First-principles data

| formula | space group | case | theory | mean atomic volume [Å³/atom] | measured |
|---|---|---|---|---|---|
| orthorhombic HfTiO4 | No. 31 | - | MACE-MPA-0 (machine-learned potential) | 19 | - |
| orthorhombic AgInBi | No. 44 | - | PET-OMat-S (machine-learned potential) | 26 | - |
| rhombohedral MgCdSn2O6 | No. 146 | -1% biaxial strain in the (0001) plane | DFT (PBE) | 12 | - |
| triclinic TaNbO5 | No. 1 | - | DFT (r2SCAN) | 13 | - |
| orthorhombic CsCdI2Br | No. 69 | - | MACE-MPA-0 (machine-learned potential) | 41 | - |
| monoclinic AgLi7O4 | No. 10 | - | DFT (PBEsol) | 12 | - |
| orthorhombic ZnHgSeTe | No. 25 | +0.5% biaxial strain in the (100) plane | DFT (PBE) | 30 | - |
| wurtzite GaP | No. 186 | - | PET-MAD-S 1.6 (machine-learned potential) | 20 | GaP (F-43m): volume = 20.24 Å³/atom (diffraction) |
| BaSrTi2O6 | R3m | +2% biaxial strain in the (0001) plane | PET-OMAD-S (machine-learned potential) | 13 | - |
| hexagonal BaAlGe | No. 187 | +1.5% biaxial strain in the (0001) plane | DFT (r2SCAN) | 29 | - |
| CrMoN2 | P-3m1 | +2.25% uniaxial strain along [1-100] | DFT (PBEsol) | 9 | - |
| rhombohedral BaSnS2 | No. 166 | - | DFT (LDA) | 27 | BaSnS2 (P21/c): volume = 28.57 Å³/atom (diffraction) |
| cubic Au | No. 229 | - | DFT (PBEsol) | 17 | Au (Fm-3m): volume = 16.88 Å³/atom (293 K, diffraction) |
| rock-salt ScSe | No. 225 | - | DFT (PBEsol) | 20 | volume = 20.09 Å³/atom (diffraction) |
| orthorhombic CdZn3O4 | No. 38 | +1% biaxial strain in the (001) plane | PET-OMAD-S (machine-learned potential) | 13 | - |
| AlF3 | Pm-3m | - | vdW-DF-cx | 12 | AlF3 (R-3c): volume = 10.92 Å³/atom (diffraction) |
| trigonal AuCuSn2 | No. 164 | - | DFT (PBEsol) | 20 | - |
| trigonal NbVC | No. 156 | - | MACE-MPA-0 (machine-learned potential) | 13 | - |
| tetragonal Sr2AlNbO6 | No. 123 | +0.75% uniaxial strain along [100] | DFT (r2SCAN) | 12 | - |
| orthorhombic CaSn | No. 63 | - | DFT (PBE) | 31 | - |
| trigonal Cs2AgGaCl6 | No. 164 | +0.8% uniaxial strain along [0001] | SevenNet-l3i5+D3(BJ) (machine-learned potential) | 29 | - |
| orthorhombic AlB3N4 | No. 25 | at 2 GPa | PBE+D3(BJ) | 10 | - |
| tetrataenite (FeNi) | - | -3% uniaxial strain along [110] | PET-OMat-S (machine-learned potential) | 11 | unstrained FeNi (P4/mmm): volume = 11.49 Å³/atom (diffraction) |
| MgNi2P | Pnma | -1% uniaxial strain along [001] | PET-MAD-S 1.6 (machine-learned potential) | 12 | - |
| orthorhombic ThCr2B6 | No. 71 | -2% uniaxial strain along [001] | DFT (PBEsol) | 9 | unstrained ThCr2B6 (Immm): volume = 9.67 Å³/atom (diffraction) |
| rhombohedral Al2PAs | No. 160 | - | GFN1-xTB (tight binding) | 21 | - |
| trigonal InAlN2 | No. 156 | - | PBE+rVV10L | 13 | - |
| hexagonal CoTe | No. 194 | - | DFT (PBEsol) | 17 | - |
| trigonal SnTiTe4 | No. 164 | at 6 GPa | rev-vdW-DF2 | 26 | - |
| orthorhombic HfTiSi4 | No. 38 | - | DFT (PBEsol) | 15 | - |
| trigonal HfTa2NbN4 | No. 156 | P3m1 order with 20% unlike pairs | DFT (PBE) | 11 | - |
| trigonal PtSeS | No. 156 | -1.5% biaxial strain in the (0001) plane | r2SCAN+D3(BJ) | 20 | - |